According to r2SCAN, ZrMn2 (P6_3/mmc) has an atomic volume of 16.6 Å³/atom.

At the r²SCAN+U level, MgV3O6 (P1) shows an atomic volume of 10.0 Å³/atom.

At the r2SCAN level, GdMg4Rh5 (P4/m) shows an atomic volume of 15.8 Å³/atom.

At the r2SCAN level, MnGaAl (I4mm) shows an atomic volume of 14.5 Å³/atom.

At the r2SCAN level, Pa3Os2RhP3 (P3m1) shows an atomic volume of 18.2 Å³/atom.

According to r2SCAN, RhP3H6 (R-3c) has an atomic volume of 9.9 Å³/atom.

At the r2SCAN level, Ba2EuAsO6 (Fm-3m) shows an atomic volume of 14.2 Å³/atom.

At the r2SCAN level, Mn4CuZnAl2 (P4/mmm) shows an atomic volume of 14.0 Å³/atom.

At the r2SCAN level, Na2PuF6 (P-3) shows an atomic volume of 12.6 Å³/atom.

According to r2SCAN, RbAuS (Pmma) has an atomic volume of 30.6 Å³/atom. Experimentally, RbAuS (Cmcm) has a volume of 29.63 Å³/atom (diffraction).

At the r2SCAN level, CaAuSb (F-43m) shows an atomic volume of 25.8 Å³/atom. As measured, CaAuSb (P63/mmc) has a volume of 23.85 Å³/atom (diffraction).

According to PBEsol, La5C2Te4 (I4/m) has an atomic volume of 28.1 Å³/atom.

According to r2SCAN, Ni2PdSe2 (I4/mmm) has an atomic volume of 15.6 Å³/atom.

According to r²SCAN+rVV10, Cs2CdO2 (Pbcn) has an atomic volume of 23.3 Å³/atom.

At the PBE level, LaNi2Ge2 (I4/mmm) shows an atomic volume of 17.6 Å³/atom.

At the PBE level, boron nitride (P6_3/mmc) shows an atomic volume of 11.7 Å³/atom. In experiments on BN (F-43m), the volume is 5.91 Å³/atom (diffraction).